Calculated properties

Task: estimate the DFT-PBEsol result for SrSnS$_2$ in Pm, #6 (remark: without LO-TO splitting).
Answer: highest-frequency Γ mode without LO–TO splitting 225 cm-1

Q: What does GFN1-xTB (tight binding) give for LiAg$_3$I$_4$ in I$\bar{4}$2m, #121?
A: The lowest zone-centre optic mode frequency (negative when imaginary) is 45.71 cm-1.

Q: What does DFT (r2SCAN) give for CoInSn$_4$ in P4/mmm, #123?
A: The density ρ is 7.306 g cm⁻³, the mean distance to the closest neighbouring atom is 2.772 Å, the unit-cell edge length a is 4.477 Å, the c is 7.356 Å and the average of the 8 shortest interatomic distances from the In site is 3.111 Å.

Q: What does HISS give for KPt$_2$P$_2$ in I4/mmm, #139?
A: The D(E) averaged from about 0.2 eV below to about 0.2 eV above E$_F$ is 0.284 states/eV per atom.

Task: estimate the DFT (r2SCAN) result for NbNi in P4/mmm, #123.
Answer: average volume per atom 14.0 A^3/atom

Task: estimate the BEEF-vdW result for NiSbTe in P3m1, #156.
Answer: average volume per atom 23.9 A^3/atom

Task: estimate the N12 result for Hf$_5$ZrO$_6$ in P$\bar{6}$, #174.
Answer: D(E) averaged from about 0.4 eV below to about 0.4 eV above E$_F$ 0.055 states/eV per atom

Task: estimate the DFT-PBEsol result for NaCP in Cc, #9.
Answer: ε$_s$ 10.0

When Mg2GeO4 (Fd-3m) is measured, the volume is 10.01 Å³/atom (diffraction).
Q: What does rigid-ion Morse (force field) give for magnesium orthogermanate in Imma, #74?
A: The average volume per atom is 10.5 A^3/atom.

Q: What does hybrid DFT (HSE06) give for CsKPdGe2 in P-6m2 (-1% biaxial strain in the (10-10) plane)?
A: The calculated direct band gap is 0.848 eV, the strain-induced change in total energy is 2.143 meV per atom and the ⟨σ$_∥$⟩ (tension positive) is -0.810 GPa.

Q: What does GFN1-xTB (tight binding) give for Ga$_2$Al$_2$BAs$_5$ in R3m, #160 (+1% (10$\bar{1}$0) biaxial strain)?
A: The average volume per atom is 21.1 A^3/atom.

Task: estimate the r2SCAN-L result for strontium hafnium oxide in Cmcm, #63 (under biaxial strain of +3% in the (001) plane, other dimensions fixed).
Answer: strain-induced change in total energy 22.50 meV per atom and ⟨σ$_∥$⟩ (tension positive) 8.965 GPa

Task: estimate the PBEsol+DMFT result for FeCu$_4$S$_4$ in I$\bar{4}$2m, #121 ([001] axis strained uniaxially by +2%).
Answer: largest persistent d-electron local moment in the paramagnet 2.817 Bohr magnetons and maximum equal-time d-shell moment 3.018 Bohr magnetons

Task: estimate the r2SCAN+rVV10 result for Ge$_2$S$_2$SeTe in P3m1, #156 (constrained to the Sn$_2$S$_2$SeTe lattice).
Answer: D(E) averaged from about 0.2 eV below to about 0.2 eV above E$_F$ 0.311 states/eV per atom

Task: estimate the hybrid DFT (HSE06) result for Ag$_5$Pd in R32, #155.
Answer: calculated band gap 0.00 eV

Task: estimate the hybrid DFT (HSE06) result for indium orthotantalate in Cmmm, #65 (+4.5% (001) biaxial strain).
Answer: unit-cell edge length a 7.051 Å, unit cell dimension b 7.313 Å, c 3.072 Å, density ρ 7.544 g cm⁻³, mean distance to the closest neighbouring atom 2.034 Å and min. In–1NN distance 2.149 Å